LuAg$_{16}$Ga$_{7}$Al$_{8}$Se$_{32}$ in I$\bar{4}$ by HSEsol -> calculated band gap including spin-orbit coupling 1.79 eV, crystallographic density D$_{x}$ 5.47 g/cm^3, signed distance to the hull of all other phases (positive above) 16 meV atom⁻¹
BeSnP2 in I-42d, interstitial H by r2SCAN, against HSE06's band edges -> donor ionization energy 0.39 eV, distance of the deepest charge transition level from the closer band edge 0.39 eV, acceptor energy level E$_{A}$ measured from the top of the valence band 1.25 eV, ΔE$_{form}$(H_i, q = +1) at the VBM 0.92 eV
strontium orthoarsenate in R$\bar{3}$m, neutral O vacancy (VO) by r2SCAN with the RPA's correction -> RPA-corrected E$_{vac}$ (most electronegative element) 3.14 eV
PtSi$_{64}$ in R$\bar{3}$m, Pd interstitial ($\mathrm{Pd_{i}}$) by the study of a defect (r2SCAN, against HSE06's band edges) -> defect formation enthalpy at mid-gap E$_{F}$ under the growth conditions most favourable to the defect 1.30 eV, midgap interstitial formation energy E$_{form}$ relative to the elemental phase 0.21 eV
ErAgSn in P63mc by r2SCAN -> modulus of elasticity in shear 46 GPa, elastic modulus (E) 116 GPa
LiZn2GaS4 in I-42m by HSE06 -> V/N 20.0 Å³/atom
TiRhSn in F-43m, (111) surface, slab: large by r2SCAN -> meta-GGA (r2SCAN) adsorption energy for *F -2.434 eV
Sc$_{5}$Ge$_{2}$Sb$_{2}$ in Cmce by r2SCAN+rVV10 -> heat of formation -1.05 eV/atom
CuAl$_{3}$P$_{2}$Se$_{2}$ in P$\bar{4}$m2 by r2SCAN -> heat of formation -0.74 eV/atom
La2Ni3 in P21/c, no spin by r2SCAN -> calculated energy band gap 0.00 eV
MnNi$_{2}$ in I4$_{1}$/amd, (1 1 6)-oriented surface by RPBE -> ΔE_O (RPBE) -0.57 eV, CO adsorption energy using the revised PBE functional of Hammer, Hansen and Nørskov -1.49 eV, O adsorption energy minus CO adsorption energy (RPBE) 0.92 eV
Ga$_{27}$As$_{26}$N in F$\bar{4}$3m, (1 1 0)-oriented surface by r2SCAN -> adsorption energy of intact CO$_{2}$ (r²SCAN) -0.19 eV
LiMgVO$_{4}$ in Cmcm, (1 0 0)-oriented surface by r2SCAN -> surface energy per unit area 0.89 J m-2
PrPt$_{5}$ in P6/mmm by r2SCAN+rVV10 -> modulus of elasticity in shear 84 GPa, elastic modulus (E) 223 GPa
layered perovskite Sr2RuO4 in I4/mmm by r2SCAN -> surface energy of the most stable facet and termination 0.78 J m-2, work function of the most stable termination of the lowest-energy surface 2.39 eV
K$_{6}$Na$_{3}$AlSb$_{4}$ in P6$_{3}$/mmc, (10$\bar{1}$2)-oriented surface by r2SCAN+rVV10 -> ionization potential 2.81 eV
scandium chromite in Pnma by r2SCAN+U+rVV10 -> smallest principal effective mass of holes 3.45 mₑ, hole effective mass in the heaviest direction 7.57 mₑ, splitting between the spin-up and spin-down valence band maxima 0.00 eV, energy separation between the highest and second-highest valence bands at the VBM k-point 0.21 eV
tetradymite-type Sb$_{2}$Te$_{2}$Se, start: HSE06 by GW (G₀W₀@HSE06) -> calculated energy band gap 0.44 eV [experimental value: band gap = 0.34 eV (296 K, optical transmission)]
SrCaHf$_{7}$O$_{16}$ in R3, (11$\bar{2}$3)-oriented surface by r2SCAN -> surface energy per unit area 1.06 J m-2
ordered inverse spinel zinc orthotitanate by DD-r2SCANH with spin-orbit coupling -> calculated energy band gap 4.82 eV [experimental value: Zn2TiO4 (cubic inverse spinel, Fd-3m): optical gap = 3.56 eV (direct Tauc plot, phase assigned within multiphase powder, diffuse reflectance Tauc plot)]
Sc$_{4}$Pd$_{3}$In in R$\bar{3}$m, (11$\bar{2}$0)-oriented surface by the study of adsorption in BEEF-vdW (on RPBE's structures) -> Bayesian error estimate σ for the adsorption energy of hydrogen (BEEF-vdW) 0.11 eV, Bayesian error estimate σ for the adsorption energy of oxygen (BEEF-vdW) 0.35 eV, Bayesian error estimate (BEEF-vdW) for the difference in hydrogen and oxygen adsorption energies 0.25 eV
YInSe3 in Cmc21 by r2SCAN+rVV10 -> bulk modulus B 32 GPa
ScTi$_{5}$N$_{4}$ in C2/m by r2SCAN -> meta-GGA (r2SCAN) adsorption energy for *H -1.00 eV
Ag$_{4}$NiIr$_{3}$(SO$_{4}$)$_{8}$ in P$\bar{1}$ by r2SCANh -> crystallographic density D$_{x}$ 5.07 g/cm^3, signed distance to the hull of all other phases (positive above) 0 meV atom⁻¹
CaPt4Si2 in Pnma by r2SCAN -> bulk modulus B 158 GPa
Cu10Cd3Zn2Sn5S20 in C2, (10-1) surface by r2SCAN -> ionization potential 5.44 eV
Cu$_{3}$InTe$_{4}$ in P$\bar{4}$m2 by HSE06 -> calculated energy band gap 0.00 eV
kesterite Ag2ZnGeS4 in I-4, neutral Ag vacancy by r2SCAN -> net magnetic moment of the vacancy supercell relative to the pristine supercell 0.00 μB
Sc$_{3}$VN$_{4}$ in Cmmm by r2SCAN -> magnetic moment per atom 0.00 μ_B/atom
BiZrO3F in P-1, (10-1) surface by r2SCAN+rVV10 -> surface energy per unit area 0.78 J m-2
LaNi$_{3}$Cu$_{2}$ in P6/mmm by PBEsol -> modulus of elasticity in shear 60 GPa, elastic modulus (E) 157 GPa
Ti$_{5}$Ge in Cmmm, (1 0 0)-oriented surface by r2SCAN -> work function Φ 3.77 eV